Experimentally, Hg2SO4 (P2/c) has a volume of 16.59 Å³/atom (295 K, diffraction). When monoclinic Hg$_{2}$SO$_{4}$ (space group #13) is calculated with PET-OMat-S+D3(BJ) (machine-learned potential), the V/N is 17 Å³/atom.

When LaSbV2O8 (space group I-4m2) is calculated with r2SCAN meta-GGA, the largest local magnetic moment (spin contribution) is 0.000 μ_B.

We ran DFT (PBE) on trigonal ordered ZnS$_{0.5}$Te$_{0.5}$ (space group #156) (P3m1 order with 38% unlike pairs) and found that its D$_{calc}$ is 4.906 g cm⁻³, its nearest-neighbor distance averaged over all atoms is 2.448 angstrom, its cell parameter a is 4.108 angstrom and its cell length c is 26.90 angstrom.

We ran MACE-MPA-0 (machine-learned potential) on La2CdMoO6 (space group R-3) (-2% biaxial strain in the (0001) plane) and found that its V/N is 14 Å³/atom.

We ran r2SCAN meta-GGA on Mn2Ir4HgGe (space group R-3m) (+3% biaxial strain in the (0001) plane) and found that its net magnetization is 1.1 Bohr magnetons per atom.

In experiments on Ta3Au (Pm-3n), the volume is 17.78 Å³/atom (diffraction). We ran SevenNet-0 (machine-learned potential) on A15 Ta$_{3}$Au and found that its V/N is 18 Å³/atom.

When trigonal Ge$_{2}$SiC$_{3}$ (space group #156) is calculated with DFT (PBEsol), the hole eff. mass (directional harmonic avg.) is 0.415 mₑ.

We ran DFT (PBEsol) on Hf2Sn2S7Se (space group Cm) and found that its V/N is 23 Å³/atom.